Crystal, Symmetry, System, lab value, Theory, Remark, Cell volume per atom [A^3/atom]
La3LuSc2O9, P3m1, "biaxial ε∥ = -2%, (0001) plane", -, DFT-PBEsol, -, 13.5
stannite Cu2ZnGeS4, -, -, -, PET-OMat-S (machine-learned potential), -, 19.0
Cd4ZnSTe4, Cm, -, -, vdW-DF, -, 34.7
Pb8Se5STe2, F222, -, -, DFT-r2SCAN, -, 30.5
Sr2AgBi, P4/mmm, ordered P4/mmm structure with 33% unlike-atom pairs, -, DFT-PBEsol, -, 31.1
C12H6Se6, C2/c, P = 6 GPa, "C12H6Se6 (C2/c) at ambient pressure: volume = 16.01 Å³/atom (295 K, diffraction)", r²SCAN+D3(BJ), -, 11.8
CrV3P4, Pm, -, -, DFT-PBEsol, -, 12.6
Fe2Ni2OsIr7, Cmm2, -, -, PET-OMat-S (machine-learned potential), -, 13.5
P4S9, P21/c, [100] axis strained uniaxially by -2%, unstrained P4S9 (P21/c): volume = 25.03 Å³/atom (diffraction), HSE06+D3(BJ), -, 23.5
B4N2PSb, Cm, "biaxial ε∥ = -3%, (100) plane", -, GFN1-xTB (tight binding), -, 10.4
FePt6Cu, I4/mmm, -, -, EAM (force field), -, 13.9
Pd3Pt2Ni3, R3m, P = 16 GPa, -, DFT-r2SCAN, -, 12.9
BaAl2ZrO6, P21/c, -, -, DFT-r2SCAN, -, 13.7
Li3Y3AgCuZn, P-6, -, -, PET-OMat-S (machine-learned potential), -, 21.4
ZrPdAuIn, F-43m, -, -, optB88-vdW, -, 18.9
Sb2Te3, P-3m1, [1-100] axis strained uniaxially by +3%, "unstrained Sb2Te3 (R-3m): volume = 31.97 Å³/atom (302 K, diffraction)", HSE06+D3, -, 33.4
C2H6N4Se2, P21/c, at 1.5 GPa, -, r²SCAN+D3(BJ), -, 10.5
MnPtZn2, P4/mmm, P = 2.5 GPa, -, BEEF-vdW, -, 14.5
CoPt7, Fm-3m, +1% biaxial strain in the (001) plane, -, HISS, doubtful, 15.0
ScAgSe2, P-3m1, -, -, DFT-HSE06, -, 21.9
CrRu2MgZn, Pmmn, -, -, HSEsol, -, 13.7
VSe, Cmcm, -, VSe (P63/mmc): volume = 16.59 Å³/atom (diffraction), SevenNet-0 (machine-learned potential), doubtful: it relaxed to a cell whose proportions differ from the given one's by over 8%, 17.7
FeBi2O6, Pnnm, P = 5 GPa, -, DFT-PBEsol, -, 13.5
HfZrCuAgSn4, Pmm2, -, -, DFT-PBEsol, -, 20.1
Mg4RhCu2Ag, R-3m, -, -, SevenNet-0 (machine-learned potential), -, 16.1
hexagonal C40 TiSi2, -, [1-100] axis strained uniaxially by +1%, unstrained TiSi2 (Fddd): volume = 14.14 Å³/atom (diffraction), DFT-r2SCAN, -, 14.1
Ti2CoRuGe2, Pmc21, -, -, DFT (LDA), -, 13.9
WCu12, Im-3, -, -, DFT-PBEsol, -, 12.4
C10H8Br2Cl2N2Pt, P-1, P = 2 GPa, "C10H8Br2Cl2N2Pt (P-1) at ambient pressure: volume = 13.07 Å³/atom (150 K, diffraction)", HSE06+D3(BJ), -, 11.5
MnFe3Ni12, P4/mmm, -, -, r²SCAN+rVV10, -, 10.8
D022 ZrAl3, -, -, -, HSEsol, -, 17.2
Nb2Cr3, I4/mmm, -, -, DFT-r2SCAN, -, 14.0